Calculated properties

compound	space group	case	functional	remark	result	observed
iron disilicide (FeSi2)	I4/mmm	-	MACE-MPA-0 (machine-learned potential)	-	cell volume per atom 11.0 Å³/atom	FeSi2 (P4/mmm): volume = 12.47 Å³/atom (diffraction)
C8H6CrS4	P-1	-	GW (G₀W₀@r²SCAN)	-	computed band-gap energy 3.14 eV	-
CuFO	Pna21	-	DFT (LDA)	doubtful	enthalpy of formation -0.98 eV/atom	-
HgSSeZn	R3m	-	PET-MAD-S 1.6+D3(BJ) (machine-learned potential)	-	enthalpy of formation -0.55 eV/atom	-
S4Se2Sn2V	Cm	antiferromagnetic order between adjacent (001) planes	r²SCAN+D3(BJ)	-	magnetic moment 0.00 μB/atom	-
N2Sn2TiY3	P3m1	-	PET-OMat-S (machine-learned potential)	-	elastic tensor component C44 62.85 GPa; Hill-averaged Poisson ratio 0.245; polycrystalline P-wave velocity 5.282 km/s; polycrystalline transverse sound velocity 3.069 km/s; θD^el 378.9 K	-
ScSe4Tl2Y	P-1	ordered, space group P-1	DFT (r2SCAN)	-	calculated density 6.440 g/cc; mean nearest-neighbor separation 2.896 Å; lattice constant a 8.146 Å; unit cell dimension b 9.044 Å; unit-cell parameter c 10.75 Å	-
Al3Ni2Ru	P-3m1	-	LDA (VWN)	-	electronic DOS in a window of about ±0.2 eV centered on the Fermi energy 0.510 states/eV per atom	-
CH4	I-43m	-	PET-OMAD-S+D3(BJ) (machine-learned potential)	-	enthalpy of formation -0.26 eV/atom	-
C28H22O2S4	P21/c	at 4 GPa	rVV10	-	lowest q = 0 optical phonon frequency ν_opt (minus sign if imaginary) 10.93 cm^-1	-
H4I4SeTe3Zr4	R3m	-	r²SCAN+rVV10	-	computed band-gap energy 1.50 eV	-
BeCaTe2	I-42d	-	hybrid DFT (HSE06)	-	cell volume per atom 28.8 Å³/atom	-
AsNi3Sr4	Pmm2	same cell size and shape as Sr4Ni3P	DFT-PBEsol	-	electronic DOS in a window of about ±0.2 eV centered on the Fermi energy 0.613 states/eV per atom	-
AsOF	P21	-	PBEsol+D3(BJ)	-	directionally averaged hole effective mass (harmonic mean) 1.836 m_e	-
Au2PbSn3Sr3	P1	P1 ordering, 50% unlike pairs	HSEsol	-	computed band-gap energy 0.00 eV	-
HgNaPS4	I-4	-	PET-MAD-S 1.6+D3(BJ) (machine-learned potential)	without LO-TO splitting	highest phonon wavenumber at q = 0 (without LO–TO splitting) 534 cm^-1	-
Cu6GeIn	P4/mmm	-	rMS-RPBEl	-	electronic DOS in a window of about ±0.2 eV centered on the Fermi energy 0.292 states/eV per atom	-
S5Ta2	C2/c	-	DFT-PBEsol	doubtful	electron effective mass m* 0.24 m_e	-
Fe2V3	C2/m	-	DFT (r2SCAN)	-	cell volume per atom 11.8 Å³/atom	-
Cd4S5Zn	R3m	-	DFT (r2SCAN)	-	directionally averaged hole effective mass (harmonic mean) 0.386 m_e	-
Ag3CuS8Si2Zn2	P1	uniaxial strain ∥ [010]: +2%	DFT-PBEsol	-	cell volume per atom 19.6 Å³/atom	-
Mg6O8Ti	Fm-3m	+2% [001] uniaxial strain, lateral dimensions fixed	hybrid DFT (HSE06)	doubtful	electron effective mass m* 2.85 m_e	-
strontium monoxide (SrO)	P63/mmc	under biaxial strain of +2% in the (11-20) plane, other dimensions fixed	DD-r²SCANH	-	computed direct gap Eg,dir 5.391 eV; median of the energy distribution of optical transitions 10.96 eV	unstrained SrO (phase not stated): smallest direct gap = 5.79 eV (2 K, at X)
MnBiO3	Pm-3m	-	HISS	-	maximum spin magnetic moment on a single atom 3.644 μ_B	MnBiO3 (monoclinic perovskite, C2): ordered moment = 3.2 μB (for Mn, 20 K, neutron powder diffraction)